- Co$_{2}$PdNi$_{4}$ (R$\bar{3}$m, #166): PET-OMat-S (machine-learned potential) incompressibility 176 GPa
- BaCd (Pm-3m): PBE mean density of states in a window of roughly ±0.2 eV centred on E$_{F}$ 0.749 states/eV per atom, Fermi velocity averaged over the Fermi surface 5.984 10⁵ m/s, ħω_p (directional average) 4.441 eV, direction-averaged ρλ 16.26 10⁻¹⁶ Ω m²
- Ni$_{4}$Al$_{2}$BiSb (Pm, #6), under uniaxial strain of +1% in the [001] direction: LDA mean density of states in a window of roughly ±0.2 eV centred on E$_{F}$ 0.415 states/eV per atom, energy relative to the unstrained structure 0.534 meV per atom, uniaxial stress (+ tensile, − compressive) 1.043 GPa
- ordered Si$_{0.375}$Ge$_{0.625}$ (P$\bar{4}$3m, #215): PBEsol electron effective mass 0.10 m_e
- Ga$_{2}$NAs (Pm, #6): PBEsol a-axis lattice constant 6.202 angstrom, cell parameter along the b axis 3.575 angstrom, c 11.92 angstrom, D$_{calc}$ 5.741 g/cc, average distance from each atom to its closest neighbor 2.105 angstrom, conventional-cell β 90.14 deg
- ordered In$_{0.25}$Ga$_{0.75}$Te$_{0.25}$Se$_{0.75}$ (P3m1, #156): PBE+D3(BJ) incompressibility 28 GPa
- PtGe (P6$_{3}$mc, #186): PBEsol formation energy -0.21 eV atom⁻¹ [measured: PtGe (Pnma): formation enthalpy = -91 kJ/mol (by direct synthesis calorimetry)]
- PbSi2 (I-4m2): r2SCAN (remark: doubtful: so small a gap may close between the k-points) calculated band gap E$_{g}$ 0.04 eV
- ZrTiSi2 (Pmc21), +2% uniaxial strain along [001]: r2SCAN a-axis lattice constant 3.691 angstrom, cell parameter along the b axis 5.151 angstrom, c 6.931 angstrom, D$_{calc}$ 4.921 g/cc, average distance from each atom to its closest neighbor 2.540 angstrom, shortest Ti–neighbor distance in the first coordination shell 2.673 angstrom
- SmMn$_{2}$Ni$_{4}$Ge$_{4}$ (I$\bar{4}$2m, #121): PBE cell volume per atom 16.0 Å³/atom
- Bi3SbTe6, sheet, +2% biaxial strain in its plane: HSE06@PBE ionisation energy 5.54 eV
- cubic spinel CoFe$_{2}$O$_{4}$: r2SCAN cell volume per atom 10.5 Å³/atom
- tetragonal PbTiO$_{3}$, (100) in-plane biaxial strain of +1.5%, no out-of-plane cell relaxation: PBE0 calculated lowest direct band-gap energy E$_{dir}$ 4.399 eV
- HfCoNiSi$_{2}$ (I$\bar{4}$m2, #119), ε$_{biax}$ = -1.2% in the (001) plane: PBEsol mean density of states in a window of roughly ±0.2 eV centred on E$_{F}$ 0.705 states/eV per atom, energy relative to the unstrained structure 3.119 meV per atom, mean in-plane stress σ$_{∥}$ (positive = tensile) -3.256 GPa
- Zr$_{2}$P (P$\bar{6}$2m, #189): SevenNet-0 (machine-learned potential) formation energy -1.04 eV atom⁻¹
- TiSiC$_{2}$ (P3m1, #156): optB88-vdW (remark: doubtful: it includes the strain energy of another functional's geometry) formation energy -0.23 eV atom⁻¹
- TcO$_{2}$ (P2$_{1}$/c, #14): optB86b-vdW cell volume per atom 10.6 Å³/atom
- CuZnSe$_{2}$ (R3m, #160): LDA mean density of states in a window of roughly ±0.2 eV centred on E$_{F}$ 0.487 states/eV per atom, Fermi velocity averaged over the Fermi surface 4.495 10⁵ m/s
- W$_{3}$GeSi$_{5}$ (Fmm2, #42), at 5 gigapascals: PBEsol a-axis lattice constant 4.521 angstrom, cell parameter along the b axis 13.56 angstrom, c 7.826 angstrom, D$_{calc}$ 10.58 g/cc, average distance from each atom to its closest neighbor 2.579 angstrom, shortest Ge–neighbor distance in the first coordination shell 2.602 angstrom
- Mn$_{3}$Al (I4/mmm, #139), ε$_{biax}$ = -1% in the (001) plane: PBEsol magnetic moment per atom 0.38 Bohr magnetons per atom
- TiCrN$_{2}$ (Pmm2, #25): HSE06 calculated band gap E$_{g}$ 0.00 eV
- ordered ZnS$_{0.5}$Se$_{0.5}$ (R3m, #160): PBEsol lowest zone-center optical phonon frequency (negative if imaginary) 60.91 cm⁻¹, mean clamped-ion dielectric constant 6.725, static refractive index n(0) averaged over directions 2.593
- ZrS$_{2}$ (P4$_{2}$/nmc, #137): vdW-DF-cx calculated band gap E$_{g}$ 0.71 eV [measured: ZrS2 (1T, P-3m1): band gap = 1.7 eV]
- Sc2Ge2Te5 (P-3m1), -0.8% biaxial strain in the (0001) plane: HSE06 calculated lowest direct band-gap energy E$_{dir}$ 1.066 eV